DFT results

rhombohedral V8Ga4B3C (R3m, #160); SevenNet-l3i5 (machine-learned potential); bulk modulus B 138 GPa
(110)-oriented cubic Rb2PtH6 surface (Fm-3m, #225), 6.0 Å thick film; rVV10 (remark: doubtful: it includes the strain energy of another functional's geometry); surface energy per unit area 0.27 J m⁻²
monoclinic In2PSb (Pm, #6), neutral vacancy on the P sublattice (V(P)) (site 2 of 3), periodic cell with 24 atoms; DFT-r2SCAN; average outward relaxation of the first-neighbor shell around the defect -0.166 Å; maximum host-atom displacement 0.898 Å
monoclinic InPd2SbBi (C2/m, #12); DFT-r2SCAN; ΔHf -0.36 eV per atom
CoBr2 (P-3m1), sheet, 2 layers; DFT-HSE06; electron affinity (EA) 3.96 eV
orthorhombic Ti11PdIr4 (Immm, #71), near pair; PET-OMAD-S (machine-learned potential); pair interaction energy (negative = attractive) 0.245 eV
ZrTaCo2Ni2 (Imm2); WC (remark: doubtful: the average over energy may be far from the value at the Fermi level itself, and can even change the other way); electronic density of states near the Fermi level (within about 0.4 eV) 1.194 states/eV per atom
perovskite Ti3AlC, Zn at the Ti position (Zn(Ti)), 1 in every 24 substituted; DFT-PBEsol; substitutional energy 1.75 eV
monoclinic PbCd5S3Te3 (Cm, #8), neutral vacancy on the Cd sublattice (V(Cd)) (site 4 of 5), 36-site supercell, all Δμ = 0 relative to the elemental phases; DFT-PBEsol (remark: doubtful); formation enthalpy 1.96 eV
tetragonal CoCu5Al (I4mm, #107); DFT-r2SCAN; unit cell dimension a 2.590 Å; lattice parameter c 24.70 Å; mass density 8.093 g/cm^3; mean nearest-neighbor separation 2.534 Å; shortest interatomic distance 2.508 Å
β-PtO2, Al at the Pt position (Al(Pt)), 1 in every 8 substituted; DFT (LDA); theoretical largest energy gap near the Fermi level 0.385 eV; theoretical gap between the highest occupied and lowest unoccupied levels 0.000 eV [lab value: PtO2 (P-3m1): band gap 1.3 eV (film, optical)]
trigonal Ir2Cu3Al3 (P3m1, #156), neutral vacancy on the Al sublattice (V(Al)) (6-fold site), periodic cell with 32 atoms; DFT-r2SCAN; electronic density of states near the Fermi level (within about 0.4 eV) 0.339 states/eV per atom
Si2N2O (Cmc21), Pd substituting for Si, 1 in 24; DFT-HSE06; theoretical largest energy gap near the Fermi level 3.471 eV; theoretical gap between the highest occupied and lowest unoccupied levels 1.651 eV
(10-10)-oriented trigonal HfNiAuAl surface (P-3m1, #164), 3.7 Å thick film; PBEsol+DMFT; maximum dynamically screened moment of a d shell in the paramagnetic state 0.057 μ_B; largest instantaneous d-shell magnetic moment 1.004 μ_B; quasiparticle mass renormalisation 1.084
(010)-oriented monoclinic Tl3SeF surface (P21/m, #11), 8.5 Å thick film; HSEsol; electron affinity (EA) 2.52 eV
PtSTe (P21/m), (010) surface, 13.6 Å film; TM (remark: doubtful: it includes the strain energy of another functional's geometry); surface energy per unit area 1.03 J m⁻²
(001)-oriented orthorhombic Sc5BiSe4 surface (Immm, #71), 9.7 Å thick film; DFT-r2SCAN; mean nearest-neighbor separation 2.671 Å; separation of the film's two opposite outermost atomic planes 8.175 Å; shortest interatomic distance 2.588 Å
tetragonal Cd2SSe (I41/amd, #141); DFT-r2SCAN; unit cell dimension a 5.576 Å; lattice parameter c 11.13 Å; mass density 6.446 g/cm^3; mean nearest-neighbor separation 2.724 Å; shortest interatomic distance 2.702 Å
tetragonal MgYPd2 (P4/mmm, #123), Ag at the Mg position (Ag(Mg)), 1 in every 8 substituted; mBEEF; electronic density of states near the Fermi level (within about 0.4 eV) 0.384 states/eV per atom
(010)-oriented orthorhombic Cd3Hg2S4Te surface (Imm2, #44), 8.5 Å thick film; HISS; theoretical electronic band gap 1.55 eV
cubic TiMnCo4 (F-43m, #216), neutral vacancy on the Ti sublattice (V(Ti)), periodic cell with 24 atoms; PBEsol+DMFT; maximum dynamically screened moment of a d shell in the paramagnetic state 3.647 μ_B; largest instantaneous d-shell magnetic moment 3.786 μ_B
monoclinic SnTiNb2S8 (C2, #5), Bi at the Sn position (Bi(Sn)), 1 in every 4 substituted; DFT-r2SCAN; electronic density of states near the Fermi level (within about 0.4 eV) 0.429 states/eV per atom
monoclinic Cd2ZnHg3S3Se3 (Cm, #8); DFT-r2SCAN; me* 0.05 m_e
ZrBr2I2 (C2/c); DFT (LDA) (remark: doubtful: it includes the strain energy of another functional's geometry); ΔHf -1.51 eV per atom